[DD-r²SCANH with spin-orbit coupling] 1T-zirconium disulfide, geometry optimized at the r²SCAN+rVV10 level: theoretical electronic band gap = 1.85 eV; vs measured: band gap 1.68 eV (C6, indirect)
[DFT (r2SCAN)] Pd2Si in P-62m: longitudinal sound speed c_l = 5.26 km s⁻¹, shear sound velocity = 2.36 km s⁻¹, Debye temperature θ_D = 318 K; vs measured: Debye temperature 337 K (calorimetric, low-temperature specific heat)
[HSE06+D3] D88 Zr5Si3: unit cell dimension a = 7.860 angstrom, cell parameter along the c axis = 5.449 angstrom; vs measured: a = 7.87, c = 5.547 Å (impurity-stabilised (C, N, B or O))
[r²SCAN+rVV10] thenardite (sodium sulphate) in Fddd, no. 70: ΔE_f = -2.01 eV per atom; vs measured: formation enthalpy -1384.5 kJ/mol (298 K)
[vdW-DF2] Ni2NbAl in Fm-3m, no. 225: unit cell dimension a = 6.106 angstrom; vs measured: a = 5.974 Å (Cu2MnAl type)
[PBE0] CuP2 (copper diphosphide) in P21/c, no. 14: mean atomic volume = 16.2 A^3/atom; vs measured: volume 16.14 Å³/atom (diffraction)
[MS2] karrooite (MgTi2O5) in Cmcm: unit cell dimension a = 3.732 angstrom, b-axis lattice constant = 9.719 angstrom, cell parameter along the c axis = 9.997 angstrom; vs measured: a = 3.745, b = 9.728, c = 9.99 Å (diffraction, on the paper's own axes)
[revPBE+D3] cubic zirconium carbide: mean atomic volume = 12.6 A^3/atom; vs measured: volume 12.98 Å³/atom (298 K, diffraction)
[DD-r²SCANH with spin-orbit coupling] kesterite Cu2ZnGeS4 in I-4, on the r2SCAN structure: theoretical electronic band gap = 1.86 eV; vs measured: band gap 2.25 eV (single crystal, spectroscopic ellipsometry at room temperature)
[B3LYP] CuFeS2 (copper iron sulfide) in I-42d, no. 122: mean atomic volume = 19.4 A^3/atom; vs measured: volume 18.22 Å³/atom (diffraction)
[optB86b-vdW] tetragonal barium carbide: mean atomic volume = 22.5 A^3/atom
[B3LYP] CsYCdSe3 in Cmcm, no. 63, geometry optimized at the r²SCAN+rVV10 level: theoretical electronic band gap = 3.47 eV; vs measured: optical gap 2.54 eV (for light along the 11.1 Å axis, at an unstated temperature, by optical absorption, on a single crystal)
[OFR2] BiCu3S3 in P212121, no. 19: ΔE_f = -0.24 eV per atom; vs measured: formation enthalpy -209.9 kJ/mol (298 K, EMF)
[DFT (PBEsol)] UB2 (uranium diboride) in P6/mmm, no. 191: unit cell dimension a = 3.055 angstrom, cell parameter along the c axis = 3.979 angstrom; vs measured: a = 3.13, c = 3.99 Å (AlB2 type)
[r²SCAN0] AgVO2(IO3)2 in Pccn, no. 56: mean atomic volume = 14.0 A^3/atom
[rVV10] Fe7C3 in Pnma: unit cell dimension a = 4.537 angstrom, b-axis lattice constant = 6.884 angstrom, cell parameter along the c axis = 11.784 angstrom; vs measured: a = 4.537, b = 6.892, c = 11.913 Å (diffraction, on the paper's own axes)
[vdW-DF-cx] Cu2ZnSiS4 (copper zinc silicon sulfide) in Pmn21, no. 31: ΔE_f = -0.58 eV per atom
[AM05] CrP4 (chromium tetraphosphide) in C2/c, no. 15: magnetic moment = 0.00 μB per atom
[revPBE] YbAs (ytterbium arsenide) in Fm-3m, no. 225: spin magnetic moment μ_S on the ytterbium atom = 0.00 μB; vs measured: ordered moment 0.85 μB (for Yb)
[r²SCAN+D3] YAB (YAB) in R32, no. 155: shear modulus (isotropic average) = 92.3 GPa, orientation-averaged Young's modulus = 241 GPa, isotropic transverse contraction ratio = 0.308, C11 = 424 GPa, C12 = 217 GPa, C13 = 102 GPa; vs measured: C11 404.7 GPa (295 K, ultrasonic pulse-echo), C12 211.4 GPa (295 K, ultrasonic pulse-echo), C13 97.5 GPa (295 K, ultrasonic pulse-echo)
[HSE06+D3] rhombohedral Sb2Te3 in R-3m: C33 = 57.5 GPa, C44 = 40.5 GPa, C66 = 36.7 GPa
[r²SCAN+D4] portlandite slaked lime: ΔE_f = -2.04 eV per atom; vs measured: formation enthalpy -235.5 kcal/mol, or -2.042 eV/atom (CdI2 type, 298 K)
[LAK] KBaB5O9 in P21/c, no. 14: unit cell dimension a = 6.708 angstrom, b-axis lattice constant = 14.520 angstrom, cell parameter along the c axis = 8.445 angstrom, β = 104.54 °
[MS2] AlO(OH) (aluminium oxyhydroxide) in Pmn21, no. 31: mean atomic volume = 7.1 A^3/atom; vs measured: volume 7.05 Å³/atom (diffraction)
[PBE+D3] Na2CdGe2Se6 in Cc: mean atomic volume = 26.8 A^3/atom; vs measured: volume 27.11 Å³/atom (296 K, diffraction)
[SCAN] haydeeite (Cu3Mg(OH)6Cl2): ΔE_f = -1.24 eV per atom
[revTPSS] Mn2SiO4 (manganese orthosilicate) in Pnma, no. 62: unit cell dimension a = 10.524 angstrom, b-axis lattice constant = 6.258 angstrom, cell parameter along the c axis = 4.906 angstrom; vs measured: a = 10.601 Å (polycrystal, X-ray diffraction, on the paper's own axes)
[r²SCAN+D3] Pb5Ge3O11 (lead germanate) in P3, no. 143: C33 = 95.2 GPa, C44 = 21.7 GPa, C66 = 22.2 GPa; vs measured: C33 94.2 GPa (298 K, ultrasonic), C44 22.3 GPa (298 K, ultrasonic), C66 21.3 GPa (298 K, ultrasonic pulse superposition)
[DFT (r2SCAN)] α-BiB3O6 in C2, on the r2SCAN+D4 structure (remark: of the electrons alone, at long wavelengths): optical refractive index = 1.84, refractive index anisotropy (Δn) = 0.164; vs measured: refractive index 1.7806 (at 589 nm, least principal value)
[DFT (PBEsol)] gamma-Ag2WO4 in Fd-3m: mean atomic volume = 14.2 A^3/atom
[r²SCAN0] Ni2TiAl in Fm-3m: mean atomic volume = 12.3 A^3/atom
[revPBE+D3] AlVTe2O8 in P21/c, no. 14: unit cell dimension a = 7.890 angstrom, b-axis lattice constant = 4.828 angstrom, cell parameter along the c axis = 17.639 angstrom, β = 113.27 °; vs measured: a = 7.935 Å (298 K, X-ray diffraction, on the paper's own axes)